Calculated properties

We ran PBE+U on NiCrAlO4 [Imma] and found that its largest spin moment on one atom is 2.940 μB.
As measured, HFeO2 (α (goethite), Pnma) has an ordered moment of 4 μB (for Fe). When ε-HFeO$_2$ is calculated with r²SCAN, the largest spin moment on one atom is 3.951 μB.
When HgV$_2$P$_4$O$_{14}$ [P-1] is calculated with GGA-PBE, the largest spin moment on one atom is 1.394 μB.
We ran GGA-PBE on TaNiSi [Pnma] and found that its largest spin moment on one atom is 0.000 μB.
We ran PBE+U on CaMn$_3$Ni$_4$O$_{12}$ [Im-3] and found that its largest spin moment on one atom is 3.900 μB.
When Sr$_3$Mn$_2$O$_8$ [R-3m] is calculated with GGA-PBEsol, the largest spin moment on one atom is 1.580 μB.
When Mn$_6$SnBi [P-6m2] (-3% biaxial strain parallel to (11-20)) is calculated with GGA-PBEsol, the largest spin moment on one atom is 1.779 μB.
When CrO [P4$_2$/mmc] is calculated with PBEsol0, the largest spin moment on one atom is 3.515 μB.
We ran PBE+U on MnI$_2$O$_7$ [Cmcm] and found that its largest spin moment on one atom is 3.150 μB.
We ran PBE+U on Cr$_6$MoO$_{12}$ [R-3] and found that its largest spin moment on one atom is 2.980 μB.
We ran r²SCAN on NaLiMnO$_3$ [Fdd2] and found that its largest spin moment on one atom is 2.950 μB.
When Ir$_2$CrO$_6$ [P4$_2$/mnm] is calculated with r²SCAN, the largest spin moment on one atom is 2.680 μB.
When Ni3PF12 [Im-3m] is calculated with PBE+U, the largest spin moment on one atom is 1.720 μB.
We ran PBE+U on Li$_4$VO$_4$F [Cc] and found that its largest spin moment on one atom is 0.000 μB.
As measured, CoCl2 (rhombohedral, R-3m) has an ordered moment of 3.1 μB (for Co, neutron diffraction). We ran r2SCAN+rVV10 on CoCl$_2$ [P-3m1] and found that its largest spin moment on one atom is 2.617 μB.
Experimentally, NiF2 (P42/mnm) has an ordered moment of 1.99 μB (for Ni, at a low temperature). We ran GGA-PBE on rutile NiF$_2$ [P4$_2$/mnm] and found that its largest spin moment on one atom is 1.677 μB.
When AuFeOTe [Cmme] (-1.5% biaxial strain parallel to (001)) is calculated with GGA-PBE, the largest spin moment on one atom is 3.108 μB, the energy relative to the unstrained cell is 4.748 meV/atom and the mean in-plane stress, positive in tension is -2.757 GPa.
We ran GGA-PBEsol on HfTi2VO8 [Cm] (+3% biaxial strain in the (001) plane) and found that its largest spin moment on one atom is 0.699 μB.
When Ti$_8$V$_2$CuSn$_6$ [P-31m] is calculated with GGA-PBE, the largest spin moment on one atom is 0.340 μB.
When a 2D sheet of VSeTe (uniaxial strain of +2% parallel to the shortest primitive vector) is calculated with GGA-PBE, the largest spin moment on one atom is 1.071 μB, the energy relative to the unstrained cell is 2.615 meV/atom and the uniaxial stress, positive in tension is 1.219 N/m.
When Li$_2$V$_6$O$_{13}$ [C2/m] is calculated with PBE+U, the largest spin moment on one atom is 1.110 μB.
When unstrained InMnO3 (hexagonal manganite, P63cm) is measured, the ordered moment is 3.25 μB (for Mn, 1.5 K, neutron powder diffraction). When InMnO$_3$ [P6$_3$/mmc] (biaxially strained by -2.4% in the (0001) plane, cell otherwise fixed) is calculated with HSE (remark: not the ground state), the largest spin moment on one atom is 3.273 μB.
We ran GGA-PBE on KFeTe$_2$ [C2/c] and found that its largest spin moment on one atom is 2.888 μB.
When Ca$_2$Mn$_3$O$_5$ [Cmmm] is calculated with PBE+U, the largest spin moment on one atom is 4.480 μB.